crystal; symmetry; case; measured; functional; result
LiAgPbO₃; C2/m, No. 12; -; -; r²SCAN; volume 14.5 Å³ per atom
Cu₇Al₇Cr₆Se₂₀; C2, No. 5; -; -; HSE06+D3; formation energy -0.71 eV per atom
CdFeS2; P-4m2; element: Fe; -; r2SCAN+U+V (U and V by linear response); largest moment of an atom by r2SCAN+U+V 3.54 μB
Na2GeN2; Pbcn; no spin; -; r2SCAN+rVV10; bulk modulus 75 GPa
SrHgIn₃; I4mm, No. 107; -; -; r²SCAN; volume 27.9 Å³ per atom
BaAgP; P-6m2, No. 187; -; BaAgP (P63/mmc): volume 25.76 Å³/atom (diffraction); r²SCAN; volume 26.2 Å³ per atom
GaMoF₆; R-3, No. 148; -; -; r2SCAN+U; formation energy -2.86 eV per atom
Co₃TeCl₄; I2₁2₁2₁, No. 24; -; -; r2SCAN+U; "density 2.70 g/cm³; energy above competing phases 75 meV/atom"
Be(BF₄)₂; I-42d, No. 122; -; -; r²SCAN; net magnetic moment 0.00 μB per atom
Mn₃V₂S₈; P-3m1, No. 164; -; -; GGA-PBE; net magnetic moment 0.63 μB per atom
Nd₂Sn₃Sb₅; I4/mmm, No. 139; -; -; r2SCAN+rVV10; formation energy -0.48 eV per atom
Rb3LiS2; P21/m; -; -; r²SCAN; net magnetic moment 0.00 μB per atom